First-principles data

optB88-vdW predicts that an atomically thin sheet of titanium sulfide TiS₂ (P-3m1) (5 monolayers) has a computed band gap of 0.00 eV. Experimentally, TiS2 (P-3m1) has a band gap of 1.0 eV (film, 1 layer, ARPES).

DFT (PBE) gives Ti2NbCN2 (Immm) a formation energy per atom of -1.35 eV per atom.

DFT (PBE) gives Hf₂TeSO₁₀ (Pmc2₁) (remark: doubtful) a harmonic average of the effective mass of holes over crystal directions of 1.969 m_e.

Tersoff (force field) predicts that 3C-SiC (F-43m) has a frequency of the highest optical mode at Γ in the computed cell of 973.6 cm^-1 and an enthalpy of mixing ΔH_mix with respect to pure Fd-3m carbon and Fd-3m silicon of -338.4 meV/atom.

PBE+D3 gives a (010)-oriented surface of indium gallium antimonide In₂GaSb₃ (Imm2) (film thickness 6.8 Å) an E_vac − E_CBM of 4.41 eV.

DFT (PBEsol) predicts that Ti substituting for Ga in AgGaTe2 (I-42d) (1 in 8) has a net spin magnetisation per cell of 0.993 μB and a highest spin moment of any atom of 0.746 μB.

DFT (PBEsol) gives the point defect La_Ru[0] in lanthanum ruthenium arsenide LaRu₂As₂ (I4/mmm) (calculated in a cell of 25 atoms) an electronic DOS in a window of about ±0.4 eV centered on the Fermi energy of 0.520 states/eV per atom.

DFT-LDA predicts that a (001)-oriented surface of W-Re compound W₂Re (Fmmm) (film thickness 13.2 Å) has an average nearest-neighbour interatomic distance of 2.646 Å, a slab thickness between the outermost nuclei of 10.86 Å and a shortest interatomic distance of 2.622 Å.